| crystal | space group | system | theory | remark | result | experimental value |
|---|---|---|---|---|---|---|
| tetragonal Al$_2$PtRh | P4/mmm | - | PBEsol | - | lowest optical phonon frequency at Γ (imaginary shown as negative) 104.5 1/cm | - |
| cubic barium dihydride | Fm$\bar{3}$m | - | PET-OMAD-S (machine-learned potential) | - | volume 20 Å³/atom | BaH2 (Pnma): volume = 18.54 Å³/atom (diffraction) |
| tetragonal HfSiS$_4$ | I4$_1$/amd | - | r2SCAN | - | effective mass of electrons 0.37 m0 | - |
| tetragonal AgSrTeF | P4/nmm | - | PBEsol | - | Debye temperature Θ$_D$ from the average sound velocity 225.4 K | - |
| Ca3NSb | Pm-3m | -3% biaxial strain in the (111) plane | PET-OMAD-S (machine-learned potential) | - | volume 21 Å³/atom | unstrained Ca3NSb (Pm-3m): volume = 22.87 Å³/atom (diffraction) |
| Ir3Cu | P-6m2 | - | PBEsol | without LO-TO splitting | ω$_{max}$(Γ) 245 1/cm | - |
| B2NP | P3m1 | +2.4% uniaxial strain along [1-100] | GFN1-xTB (tight binding) | - | strain energy E$_s$ 5.956 meV atom⁻¹; σ$_{uniaxial}$ (tensile > 0) 8.321 GPa | - |
| cubic VZr | Pm$\bar{3}$m | - | WC | - | D(E) averaged from about 0.4 eV below to about 0.4 eV above E$_F$ 1.566 states/eV per atom; spin polarisation near the Fermi level -8.79 %; maximum local spin moment 1.335 Bohr magnetons | - |
| Y2C | R-3m | -3% biaxial strain in the (0001) plane, other dimensions held | PBE | - | computed band gap 0.0 eV | unstrained Y2C (R-3m): band gap = 0 eV (metallic, no gap) |
| fluorite-type platinum dialuminide | - | at p = 1.5 GPa | EAM (force field) | - | lowest optical phonon frequency at Γ (imaginary shown as negative) 220.7 1/cm | - |
| cubic boron nitride | F$\bar{4}$3m | at p = 8 GPa | PBEsol | without LO-TO splitting | ω$_{max}$(Γ) 1075 1/cm | BN (zinc blende, F-43m) at ambient pressure: highest zone-centre phonon = 1055 cm⁻¹ (UV Raman) |
| rhombohedral NbTaC$_2$ | R$\bar{3}$m | - | PET-OMAD-S (machine-learned potential) | - | G$_{Hill}$ 143.6 GPa; VRH Young's modulus 369.7 GPa; elastic constant C$_{11}$ 474.1 GPa; elastic constant C$_{12}$ 178.0 GPa; elastic constant C$_{13}$ 220.2 GPa; elastic constant C$_{33}$ 423.7 GPa | - |
| TlCu2Se2 | I4/mmm | - | PET-OMAD-S (machine-learned potential) | without LO-TO splitting | ω$_{max}$(Γ) 195 1/cm | - |
| Hf3MoN4 | P-6m2 | - | PBE+SOC | - | computed band gap 0.0 eV | - |
| zinc-blende ZnS | - | -0.8% (001) biaxial strain | PBEsol | - | directionally averaged hole effective mass (harmonic mean) 0.355 m0; G$_{Hill}$ 34.45 GPa; VRH Young's modulus 90.68 GPa; strain energy E$_s$ 0.992 meV atom⁻¹; polycrystalline Poisson's ratio ν (Hill average) 0.316 | unstrained ZnS (F-43m): Young's modulus = 73.8 GPa (multispectral grade, hot isostatically pressed); unstrained ZnS (cubic, F-43m): shear modulus = 33 GPa (polycrystal, 293 K, isotropic average from single-crystal data); unstrained ZnS (sphalerite, F-43m): Poisson's ratio = 0.29 (CVD material); unstrained ZnS (zincblende, F-43m): hole mass = 0.59 m_e (300 K) |
| rhombohedral carbon | R$\bar{3}$m | - | r2SCAN+rVV10 | - | volume 9 Å³/atom | C (Fd-3m): volume = 5.67 Å³/atom (313 K, diffraction) |
| tetragonal ZnCa$_2$N$_2$ | I4/mmm | - | PET-OMAD-S (machine-learned potential) | - | bulk modulus B 83 GPa | - |
| alpha-zirconium | P6$_3$/mmc | - | PBEsol | - | electrical resistivity at 300 K 50 μΩ cm | resistivity = 41 μΩ cm (α, 293 K) |
| trigonal TiHfCN | P3m1 | - | r2SCAN | - | Debye temperature Θ$_D$ from the average sound velocity 586.0 K | - |
| trigonal VTaC$_2$ | P$\bar{3}$m1 | - | PBEsol | - | computed band gap 0.0 eV | - |
| Ta2AsP | Pc | - | PBEsol | - | G$_{Hill}$ 116.8 GPa; VRH Young's modulus 294.5 GPa; highest phonon frequency at q = 0 for the cell used in the calculation 388.6 1/cm; ΔH$_{mix}$ relative to TaP (I41md) and TaAs (I41md) 18.97 meV atom⁻¹; polycrystalline Poisson's ratio ν (Hill average) 0.261; longitudinal wave velocity of the polycrystalline aggregate 5.498 km/s | - |
| trigonal Sn$_2$CuPd | P$\bar{3}$m1 | - | PBEsol | without LO-TO splitting | ω$_{max}$(Γ) 223 1/cm | - |
| tetragonal lead(II) titanate | P4mm | +1.5% (001) biaxial strain | PBEsol | doubtful | G$_{Hill}$ 31.25 GPa; VRH Young's modulus 84.93 GPa; polycrystalline Poisson's ratio ν (Hill average) 0.359 | unstrained PbTiO3 (P4mm): Young's modulus = 81 GPa (298 K); unstrained PbTiO3 (tetragonal perovskite, P4mm): Poisson's ratio = 0.2 |
| tetragonal Al$_5$RhW$_2$ | P4/mmm | - | PBEsol | - | bulk modulus B 173 GPa | - |
| hexagonal CuIr | P$\bar{6}$m2 | - | PET-MAD-S 1.6 (machine-learned potential) | - | lowest optical phonon frequency at Γ (imaginary shown as negative) 111.5 1/cm | - |
| tetragonal GePdSi | P4/nmm | - | PBEsol | - | volume 16 Å³/atom | - |
| thortveitite (Sc2Si2O7) | C2/m | - | PET-OMAD-S (machine-learned potential) | - | volume 11 Å³/atom | volume = 11.47 Å³/atom (diffraction) |
| tetragonal CsO2 | I4/mmm | +3% biaxial strain in the (110) plane, other dimensions held | PBE | - | D(E) averaged from about 0.2 eV below to about 0.2 eV above E$_F$ 2.269 states/eV per atom; average band velocity magnitude at E$_F$ 0.822 10⁵ m/s | - |
| trigonal TiSi$_2$C$_3$ | P3m1 | -1.5% (0001) biaxial strain | PBEsol | - | a-axis lattice constant 3.096 Å; lattice parameter c 7.914 Å; crystal density 3.540 g/cm³; mean nearest-neighbor separation 1.900 Å; shortest Ti nearest-neighbour distance 1.971 Å; d$_{max}$ from Ti to its first coordination shell 2.072 Å | - |
| half-Heusler titanium cobalt antimonide | - | at p = 2 GPa | PBEsol | - | volume 16 Å³/atom | - |
| tetragonal Ir$_2$CoTi | P4mm | - | PBEsol | - | crystal density 15.08 g/cm³; mean nearest-neighbor separation 2.495 Å; a-axis lattice constant 3.153 Å; lattice parameter c 5.439 Å; mean first-shell distance at the Ir site 2.746 Å | - |
| wurtzite CdSe | P63mc | - | PBE0 | - | computed band gap 2.1 eV | band gap = 1.8 eV (0 K) |